Calculated properties

PBE run on TiSi₃C₄ in P3m1, #156 finished: harmonic average of the effective mass of holes over crystal directions = 0.624 mₑ
EAM (force field) run on CoNiCu in P3m1, #156 finished: cell volume per atom = 11.3 Å^3/atom
vdW-DF run on InBN₂ in P3m1, #156 finished: conduction-band effective mass = 0.14 mₑ
PBEsol run on Si₅GeN₈ in Cc, #9, +2% (001) biaxial strain, out-of-plane dimension fixed (remark: doubtful) finished: harmonic average of the effective mass of holes over crystal directions = 1.348 mₑ
PBE+D3(BJ) run on NaCl-type cesium iodide finished: harmonic average of the effective mass of holes over crystal directions = 1.213 mₑ
PBE+D3 run on Zn₂SnGeN₄ in Pc, #7, -1.5% (010) biaxial strain, out-of-plane dimension fixed finished: harmonic average of the effective mass of holes over crystal directions = 0.342 mₑ
PBEsol run on YScAl₂N₄ in P4/mmm, #123 finished: calculated bandgap = 0.37 eV
rev-vdW-DF2 run on boron nitride in P6̄m2, #187, under biaxial strain of -0.8% in the (0001) plane (remark: without LO-TO splitting) finished: maximum zone-center phonon frequency (no LO-TO splitting) = 1389 cm-1 [measured: unstrained BN (hexagonal, AA' stacking, P63/mmc): highest zone-centre phonon 1367 cm⁻¹ (infrared spectroscopy)]
LDA run on WSnS4, sheet (remark: doubtful: it includes the strain energy of another functional's geometry) finished: E_form = -0.42 eV/atom
revPBE run on YInTe₂Cl₂, two-dimensional (2D) nanosheet (remark: doubtful) finished: ionisation energy = 5.74 eV
LAK run on Au3Ag in Pmmn finished: calculated bandgap = 0.00 eV
PET-MAD-S 1.6 (machine-learned potential) run on TaVN in P4/nmm, #129 finished: E_form = -1.01 eV/atom